First-principles data

rubidium lutetium scandium chloride Rb2LuScCl6 [#164]; HSEsol; formation enthalpy -2.09 eV/atom
La3AgSiSe7 [P63]; HSE06; formation enthalpy -1.65 eV/atom
intermetallic Co2Pd2Pt [#139]; r2SCAN; magnetization M 1.04 μ_B/atom
Mg3SbAs [#12]; r2SCAN+rVV10; formation enthalpy -0.58 eV/atom
cesium chromium fluoride CsCr2F11 [#23]; r2SCAN+U; first-step weight loss due to F2 release 4.3 %
RbNaO [R-3m]; vdW-DF3-opt2; E_exf per unit area 7.5 meV Å⁻²
Si (elemental silicon) [#229]; r2SCAN; volume per atom 25.0 Å³/atom; vs measured: Si (Fd-3m): volume 20.02 Å³/atom (diffraction)
mercury platinum selenide HgPtSe2 [#12]; r2SCAN+rVV10; volume per atom 23.7 Å³/atom